DFT-HSE06 gives Ti6BAs2 (P-62m) a softest optical mode frequency at q = 0 (negative if unstable) of 175.8 cm⁻¹.
DFT-PBEsol predicts that MgZnTh2N4 (Pmm2) has a harmonic mean of the directional hole effective masses of 1.342 m_e, a Hill shear modulus of 51.51 GPa, a Young's modulus (Voigt–Reuss–Hill average) of 133.6 GPa, a highest zone-center phonon frequency of the computed cell of 580.5 cm⁻¹, an E_mix (ref. MgThN2 and ZnThN2, both Pmmn) of -8.238 meV per atom and a Poisson's ratio (Hill) of 0.297.
PET-OMat-S (machine-learned potential) gives KHClI (Pm) (P = 8 GPa) an average volume per atom of 22.8 Å³/atom.
DFT-r2SCAN gives LuNi4In (F-43m) an average volume per atom of 13.8 Å³/atom.
DFT-r2SCAN gives WMo2Ta (P4/mmm) an average volume per atom of 16.3 Å³/atom.
DFT (LDA) predicts that Al4CS2O2 (Cmc21) (remark: doubtful: the cell and its end members may not have kept one structure) has an E_mix (ref. Al4CO4 and Al4CS4, both Cmc21) of 111.8 meV per atom.
DFT (LDA) predicts that Ta2O5 (C2/m) (at 9 GPa) has an average volume per atom of 12.7 Å³/atom. In experiments on Ta2O5 (Pmmm) at ambient pressure, the volume is 12.73 Å³/atom (diffraction).
DFT-r2SCAN predicts that ordered La3As0.5P1.5 (Cm) has a formation enthalpy of -1.42 eV per atom.